Experiment gives unstrained CoSn2 (tI12, I4/mcm) a = 6.36 Å. Calculations on CoSn2 (space group No. 140) ([001] axis strained uniaxially by -0.75%) with DFT (r2SCAN) yield a length of lattice vector a of 6.325 angstrom, a c-axis lattice parameter of 5.391 angstrom, a ρ of 9.127 g/cc, a mean distance to the closest neighbouring atom of 2.709 angstrom, a shortest bond length from Co to its first coordination sphere of 2.696 angstrom and a longest Co bond length in the first coordination shell of 2.715 angstrom. Calculations on In6GaN7 (space group No. 146) ([1-100] axis strained uniaxially by -1.2%) with DFT (PBEsol) yield a cell volume per atom of 14.8 Å^3/atom. With PBEsol+DMFT, we obtain for CdFe3O4 (space group No. 166) a maximum dynamically screened moment of a d shell in the paramagnetic state of 3.861 μB and a largest equal-time local magnetic moment of any d shell of 3.879 μB. With DFT (r2SCAN), we obtain for V2NbIr3 (space group No. 123) an E_form of -0.57 eV atom⁻¹. With hybrid DFT (HSE06), we obtain for Pd2CuSn (space group P4/mmm) (at 4 GPa) a cell volume per atom of 15.1 Å^3/atom. Calculations on BaSrZn6In (space group P-3m1) (P-3m1 order with 0% unlike pairs) with PET-OMat-S (machine-learned potential) yield an E_form of -0.21 eV atom⁻¹. Calculations on BaCu2TiS4 (space group I222) (at 3 GPa) with GW (G0W0 from r2SCAN) yield a theoretical minimum direct band gap of 1.393 eV. With DFT (PBEsol), we obtain for CeCu2Si2 (space group No. 139) (at a pressure of 4 GPa) a lowest optical-branch frequency at the BZ center (negative for an imaginary mode) of 91.33 cm-1. With hybrid DFT (HSE06), we obtain for PtFe4Ni3 (space group No. 5) ([100] axis strained uniaxially by +1.5%) a DOS within ~0.2 eV of E_F of 0.299 states/eV per atom, a degree of spin polarisation around E_F of -35.03 % and a highest spin magnetic moment among all atomic sites of 3.313 μB. With vdW-DF3-opt1, we obtain for MoCu (space group No. 62) a cell volume per atom of 13.5 Å^3/atom. When HfO2 (P21/c) is measured, the volume is 11.53 Å³/atom (diffraction). Calculations on polar orthorhombic HfO2 (space group No. 29) with hybrid DFT (HSE06) yield a cell volume per atom of 10.9 Å^3/atom. Calculations on Au2Te2Se (space group No. 12) with revTPSS (remark: doubtful: the cells may differ in a second way, such as a distortion that only some of them made, so their differences needn't come from the stated change) yield a DOS within ~0.2 eV of E_F of 0.491 states/eV per atom. With v2-sregTM, we obtain for SrS (space group Pm-3m) an average electron effective mass of 0.37 mₑ. Calculations on Ta5WFe4 (space group No. 123) (at a pressure of 3 GPa) with optPBE-vdW yield a magnetic moment per atom of 0.31 μB/atom. With TPSS, we obtain for BaCaSnBiO6 (space group No. 216) (at a pressure of 9 GPa) a theoretical E_gap of 0.00 eV. Calculations on Ti6RhPd (space group No. 200) (fixed V6RhPd cell) with DFT (LDA) (remark: doubtful: the average over energy may be far from the value at the Fermi level itself, and can even change the other way) yield a DOS within ~0.2 eV of E_F of 1.224 states/eV per atom. Calculations on K6Bi2SC4O16 (space group No. 203) with DFT (r2SCAN) yield a cell volume per atom of 16.1 Å^3/atom. Calculations on In4P2BiSb (space group Pm) (Pm order with 83% unlike pairs) with PET-MAD-S 1.6 (machine-learned potential) yield a Hill-averaged shear modulus G_H of 23.31 GPa, a polycrystalline Young's modulus (Hill) of 60.64 GPa, a largest normal-mode wavenumber at the simulation cell's Brillouin-zone center of 295.0 cm-1, a configurational energy (Pmm2 ordering taken as zero) of 0.628 meV per atom, a Poisson's ratio (Voigt–Reuss–Hill average) of 0.300 and a v_L (polycrystal) of 3.769 km s⁻¹. As measured, unstrained Ba3V2O8 (R-3m) has a volume of 15.70 Å³/atom (diffraction). With DFT (PBEsol), we obtain for Ba3V2O8 (space group No. 166) ([1-100] axis strained uniaxially by -0.5%) a cell volume per atom of 15.4 Å^3/atom. Calculations on TiFe6Ge4Si2 (space group No. 191) with DFT (LDA) (remark: doubtful: the cells may be in different spin or electronic states, so their differences needn't come from the stated change) yield a DOS within ~0.4 eV of E_F of 1.331 states/eV per atom and a highest spin magnetic moment among all atomic sites of 0.993 μB. With HSEsol, we obtain for Ta2Ru4CoNi (space group P4/mmm) (-3% uniaxial strain along [001]) a DOS within ~0.2 eV of E_F of 0.630 states/eV per atom. With DFT (r2SCAN), we obtain for NbPd6Cu (space group No. 38) an E_form of -0.30 eV atom⁻¹. Calculations on Co2Pt3Ni2 (space group No. 107) ([110] axis strained uniaxially by -1.2%) with DFT (r2SCAN) yield a length of lattice vector a of 2.659 angstrom, a c-axis lattice parameter of 25.41 angstrom, a ρ of 15.17 g/cc, a mean distance to the closest neighbouring atom of 2.546 angstrom, a shortest bond length from Co to its first coordination sphere of 2.461 angstrom and a longest Co bond length in the first coordination shell of 2.659 angstrom. Calculations on La2Zn2Cu (space group C2/m) with DFT (PBEsol) yield a bulk elastic modulus of 56 GPa. With PET-OMat-S (machine-learned potential), we obtain for Cd2BiSbO6 (space group R-3) a cell volume per atom of 14.7 Å^3/atom. With MACE-MPA-0 (machine-learned potential), we obtain for Al4NPAs2 (space group No. 115) (remark: doubtful: it relaxed to a cell whose proportions differ from the given one's by over 8%) an elastic stiffness c44 of 44.36 GPa, a Poisson's ratio (Voigt–Reuss–Hill average) of 0.346, a Vickers hardness H_V from an empirical formula of 4.902 GPa, a v_L (polycrystal) of 6.429 km s⁻¹, a transverse acoustic velocity v_T in polycrystalline form of 3.116 km s⁻¹ and a Debye temperature from elastic constants of 392.1 K. Calculations on Ta3Ir4Ag (space group No. 123) with MACE-MPA-0 (machine-learned potential) yield a bulk elastic modulus of 207 GPa. With DFT (PBEsol), we obtain for ScAgO2 (space group No. 194) a bulk elastic modulus of 137 GPa. With HISS, we obtain for C6H12N2O8 (space group P-1) (remark: doubtful) a directionally averaged hole effective mass (harmonic mean) of 3.960 mₑ. Calculations on CdZn3O4 (space group No. 8) with SevenNet-0+D3(BJ) (machine-learned potential) yield a lowest optical-branch frequency at the BZ center (negative for an imaginary mode) of 63.03 cm-1. With BEEF-vdW, we obtain for C6Al2Cl10N2S4 (space group No. 2) (at a pressure of 1.5 GPa) a directionally averaged hole effective mass (harmonic mean) of 3.114 mₑ. Calculations on ZnSnN2 (space group No. 160) (initial symmetry: Cm (No. 8)) with r2SCAN+D3(BJ) yield an E − E(R3m) of 0.13 meV per atom.